DFT results

r2SCAN+rVV10 gives Ir$_{2}$AsPO$_{8}$ (space group No. 44) a net magnetic moment μ of 0.00 Bohr magnetons per atom.

LDA predicts that NaMnSb (space group No. 129) (-1.5% uniaxial strain along [100]) has a net magnetic moment μ of 0.00 Bohr magnetons per atom.

PBEsol+SOC predicts that Ta2AlCo5 (space group C222) has a net magnetic moment μ of 0.23 Bohr magnetons per atom.

HSE gives Ce$_{2}$NBi (space group No. 129) a net magnetic moment μ of 0.49 Bohr magnetons per atom.

AM05 gives TiCrN2 (space group P4/mmm) a net magnetic moment μ of 0.62 Bohr magnetons per atom.

HSE gives AlNiF6 (space group R-3) (on the lattice of CrNiF6) a net magnetic moment μ of 0.38 Bohr magnetons per atom.

PBEsol+SOC predicts that TaVCr$_{4}$Ga$_{2}$ (space group No. 139) (remark: doubtful) has a net magnetic moment μ of 0.64 Bohr magnetons per atom.

r2SCAN+rVV10 gives Cs2SrMnBr6 (space group P-3m1) a net magnetic moment μ of 0.50 Bohr magnetons per atom.

HSE gives Cs$_{2}$KCuF$_{6}$ double perovskite a net magnetic moment μ of 0.20 Bohr magnetons per atom.

MS-PBEl gives TiIrCoAl (space group No. 216) a net magnetic moment μ of 0.25 Bohr magnetons per atom.

HSE predicts that Au$_{4}$MnCu (space group No. 10) has a net magnetic moment μ of 0.77 Bohr magnetons per atom.

r²SCAN predicts that MoPd$_{6}$Al (space group No. 123) has a net magnetic moment μ of 0.15 Bohr magnetons per atom.

BEEF-vdW predicts that 1T-CrTe$_{2}$ has a net magnetic moment μ of 0.84 Bohr magnetons per atom. Measurements on it find a saturation moment per atom of 0.5667 μB.

PBEsol+D3(BJ) predicts that CuCl$_{3}$ (space group No. 12) (-2.4% uniaxial strain along [001]) has a net magnetic moment μ of 0.00 Bohr magnetons per atom.

r²SCAN gives FePb (space group No. 65) a net magnetic moment μ of 1.35 Bohr magnetons per atom.

LDA predicts that L12 PtNi$_{3}$ (-1% biaxial strain in the (110) plane) has a net magnetic moment μ of 0.44 Bohr magnetons per atom. In experiments on unstrained PtNi3 (Cu3Au type, Pm-3m), the saturation moment per atom is 0.415 μB (0 K, ordered state).

GGA-PBEsol gives Cu2AlGa3O8 (space group R-3m) a net magnetic moment μ of 0.14 Bohr magnetons per atom.

OFR2 gives ZrCoNiSi$_{2}$ (space group No. 119) (+1% uniaxial strain along [001]) a net magnetic moment μ of 0.18 Bohr magnetons per atom.

AM05 predicts that MnPd$_{2}$Pb (space group No. 225) (+2.4% biaxial strain in the (001) plane) has a net magnetic moment μ of 1.04 Bohr magnetons per atom.

vdW-DF-C09 gives BaIrSiO$_{6}$ (space group No. 149) (+1% uniaxial strain along [11-20]) a net magnetic moment μ of 0.14 Bohr magnetons per atom.

GGA-PBEsol gives Sc3Co2Ga (space group P4/mmm) a net magnetic moment μ of 0.10 Bohr magnetons per atom.

HSE12 predicts that HfCoNiSi$_{2}$ (space group No. 119) has a net magnetic moment μ of 0.34 Bohr magnetons per atom.

LDA+U gives CuSiO$_{3}$ (space group No. 51) (+1.5% uniaxial strain along [010]) (remark: not the ground state) a net magnetic moment μ of 0.20 Bohr magnetons per atom.

GGA-PBEsol predicts that CoNi2Ga (space group P4/mmm) has a net magnetic moment μ of 0.47 Bohr magnetons per atom.

PBEsol+SOC gives VAu3 (space group I4/mmm) (remark: not the ground state) a net magnetic moment μ of 0.58 Bohr magnetons per atom.

rVV10 predicts that Ca$_{2}$HfVSb$_{4}$ (space group No. 10) (on the lattice of Ca2HfZrSb4) has a net magnetic moment μ of 0.20 Bohr magnetons per atom.

r2SCAN+D3(BJ) gives MgVI$_{4}$ (space group No. 166) a net magnetic moment μ of 0.50 Bohr magnetons per atom.

GGA-PBEsol predicts that NiSnF$_{6}$ (space group No. 148) (-2% uniaxial strain along [0001]) has a net magnetic moment μ of 0.25 Bohr magnetons per atom.

r²SCAN gives EuCa$_{3}$Zn$_{2}$ (space group No. 99) a net magnetic moment μ of 1.23 Bohr magnetons per atom.

optB88-vdW gives FeIn (space group No. 65) a net magnetic moment μ of 0.98 Bohr magnetons per atom.

rMS-RPBEl gives Pb$_{2}$MnO$_{3}$ (space group No. 71) (remark: not the ground state) a net magnetic moment μ of 0.58 Bohr magnetons per atom.

r²SCAN predicts that Ti$_{3}$Cu$_{4}$ (space group No. 139) (+1% uniaxial strain along [001]) has a net magnetic moment μ of 0.07 Bohr magnetons per atom.